DFT results

Compound & Space group & System & Functional & Remark & Result & experiment \\
\hline
full-Heusler Co2SnTi & - & - & DFT-r2SCAN & doubtful: the average over energy may be far from the value at the Fermi level itself, and can even change the other way & spin polarisation near the Fermi level 99.17 % & - \\
MgZn2O3 & P63mc & +2.4% uniaxial strain along [1-100] & HSE06@PBE & - & theoretical minimum direct band gap 3.125 eV & MgZn2O3 (alloy, P63mc): band gap = 3.99 eV (film, optical transmission) \\
FeTe2 & No. 164 & - & DFT (LDA) & not the ground state & net magnetization 0.4 μ_B/atom & - \\
ilmenite-type CdO3Ti & - & - & PBEsol+U & - & average electron effective mass 1.02 m0 & - \\
ordered Li3SeCl0.5I0.5 & No. 123 & - & DFT-PBE & - & ρ_calc 2.617 g cm⁻³; average nearest-neighbor distance 2.614 angstrom; lattice parameter a 4.857 angstrom; c lattice constant 9.735 angstrom; mean bond length between the Se site and its 6 nearest neighbours 2.432 angstrom & - \\
ordered PbS0.5Te0.5 & No. 123 & - & PET-MAD-S 1.6 (machine-learned potential) & - & ΔE (vs. P3m1 phase) 10.42 meV/atom & - \\
AuCoCs2F6 & No. 225 & on the lattice of Cs2AgCoF6 & TPSS & - & theoretical band-gap energy 0.0 eV & - \\
Co3Pd4Ni3 & Cm & -2.4% uniaxial strain along [100] & PET-OMat-S (machine-learned potential) & - & elastic strain energy 2.341 meV/atom; axial stress under uniaxial loading (tensile positive) -2.290 GPa & - \\
AlO3Sc & No. 8 & -0.75% biaxial strain in the (100) plane & DFT-PBEsol & - & maximum first-shell Al–neighbour separation r_max 2.122 angstrom; relative change in the (100) interplanar spacing 0.839 % & - \\
Hf3NbO8 & No. 115 & +1.6% biaxial strain in the (110) plane & DFT-r2SCAN & - & theoretical band-gap energy 0.0 eV & - \\
cubic AlP & - & on the lattice of GaP & DFT-PBEsol & - & theoretical minimum direct band gap 3.021 eV & unstrained AlP (F-43m): smallest direct gap = 3.62 eV (experimental value from Madelung's handbook) \\
Mo3Nb2W2 & No. 160 & - & DFT-PBEsol & - & lattice parameter a 3.017 angstrom; c lattice constant 43.78 angstrom; ρ_calc 12.14 g cm⁻³; average nearest-neighbor distance 2.688 angstrom; shortest Nb nearest-neighbour distance 2.723 angstrom; maximum first-shell Nb–neighbour separation r_max 3.017 angstrom & - \\
BiSbSe3 & No. 160 & - & DFT-r2SCAN & - & ΔE_f 0.1 eV per atom & - \\
CuGaO8W2 & No. 3 & - & DFT-r2SCAN & - & theoretical minimum direct band gap 0.696 eV & - \\
LiMgPtSn & No. 216 & - & DFT-PBEsol & - & volume 16 A^3/atom & volume = 16.36 Å³/atom (diffraction) \\
As2LaRh2 & No. 129 & +1.5% biaxial strain in the (001) plane & vdW-DF & - & volume 20 A^3/atom & - \\
N3Nb2Zr & No. 123 & - & PET-OMat-S (machine-learned potential) & - & ΔE_f -1.2 eV per atom & - \\
AgSb2 & No. 14 & - & PBE+D4 & - & ΔE_f 0.2 eV per atom & - \\
GeSiN2O & Cm & -1.6% biaxial strain in the (100) plane & DFT-PBE & doubtful & shortest Ge nearest-neighbour distance 1.786 angstrom & - \\
IrNb2O8W & No. 35 & - & PET-OMat-S (machine-learned potential) & without LO-TO splitting & ω_max(Γ) 720 cm⁻¹ & - \\
CaSbI & Fmmm & - & DFT-PBE & - & average DOS within approximately ±0.2 eV of the Fermi level 0.498 states/eV per atom & - \\
ordered Zr0.25Ti0.75O2 & No. 3 & - & DFT-PBE & - & theoretical minimum direct band gap 2.729 eV & - \\
ordered Si0.5Ge0.5 & No. 194 & - & GFN1-xTB (tight binding) & - & average DOS within approximately ±0.2 eV of the Fermi level 0.468 states/eV per atom; Fermi-surface average of v_F 6.437 10⁵ m/s; ΔE (vs. P21 phase) 381.7 meV/atom & - \\
O6PbSrTiZr & No. 99 & - & DFT-PBEsol & - & volume 13 A^3/atom & - \\